Calculated properties

* Lu2MnS4 thiospinel: PBEsol+DMFT at 600 K magnetic-ion contribution to the states at the poorer edge of that gap 1 %
* ordered Hf0.5Ti0.5O2 (Pnc2), spin-unpolarized: HSE formation energy per atom -3.4 eV per atom [lab value: HfTiO4 (orthorhombic alpha-PbO2 type, disordered, Pbcn): formation enthalpy = -2034 kJ/mol, or -3.513 eV/atom (powder, 298 K, oxide-melt solution calorimetry with tabulated oxide enthalpies)]
* Co4Cr5Fe3S16 (P2): r²SCAN formation energy per atom -0.8 eV per atom
* Na2BO2(OH) (Pnma): r²SCAN formation energy per atom -2.0 eV per atom
* CrH4Na (P-421m): r²SCAN density ρ 2.18 g/cm^3, cohesive energy 2.40 eV per atom
* KTaO3 (KTO) (Pm-3m): r²SCAN density ρ 7.01 g/cm^3, E_hull (compound itself excluded from the hull) -87 meV atom⁻¹, cohesive energy 6.37 eV per atom [lab value: density = 7.013 g/cm³ (perovskite type, X-ray cell volume)]
* BaLi2N4Si2 (P2/m): HSE formation energy per atom -1.0 eV per atom
* Mn2RhZn (I4/mmm): r²SCAN density ρ 8.18 g/cm^3, cohesive energy 3.67 eV per atom, N(EF) 0.316 per eV per atom